Crystal & Symmetry & Case & experiment & Method & Result \\
\hline
CrSi2 & Fm-3m, cubic & - & - & HSEsol & largest atomic spin magnetic moment 3.406 Bohr magnetons \\
Ag5Pb2O6 & P-31m, trigonal & - & a = 5.932, c = 6.41 Å (hexagonal layered, Kagome silver layers, powder, diffraction) & PBE & lattice constant a 6.056 Å; c 6.503 Å; density ρ 8.440 g cm⁻³; mean distance to the closest neighbouring atom 2.184 Å; min. Pb–1NN distance 2.281 Å; longest Pb–neighbour distance in the first coordination sphere 2.281 Å \\
InSnTe2 & P4/mmm, tetragonal & under biaxial strain of -1% in the (001) plane & - & r2SCAN & (001) out-of-plane strain 1.300 % \\
LaYV2O8 & I-4m2, tetragonal & - & - & PBEsol & lattice constant a 7.272 Å; c 6.370 Å; density ρ 4.513 g cm⁻³; mean distance to the closest neighbouring atom 1.823 Å \\
AgBiNb4O12 & P-1, triclinic & - & - & PBE & formation energy -2.27 eV per atom \\
PbGe & F-43m, cubic & - & - & SevenNet-l3i5 (machine-learned potential) & mean atomic volume 33.5 A^3/atom \\
HFeO2 & Pmn21, orthorhombic & under biaxial strain of +1.6% in the (001) plane & unstrained HFeO2 (Cmc21): volume 9.32 Å³/atom (diffraction) & SevenNet-l3i5 (machine-learned potential) & mean atomic volume 8.8 A^3/atom \\
cubic perovskite SrSnO3 & - & - & - & PBE & lowest optical phonon frequency at Γ (imaginary shown as negative) 56.55 cm-1 \\
cubic KTaO3 & - & - & band gap 3.5 eV (powder, diffuse reflectance) & HSE06 & computed VBM–CBM gap 3.60 eV \\
EuAu4Sn2 & I4/mcm, tetragonal & - & - & PBE+U & total magnetic moment per atom 1.01 μB/atom \\
PtPd5Ge2Si & Pm, monoclinic & under uniaxial strain of -2% in the [100] direction & - & PBE & electronic density of states near the Fermi level (within about 0.2 eV) 0.223 states/eV per atom; strain-induced change in total energy 1.555 meV/atom; uniaxial stress (+ tensile, − compressive) -1.710 GPa \\
SnF4 & I4/mmm, tetragonal & - & - & PBE+D3(BJ) & static dielectric constant κ 8.5 \\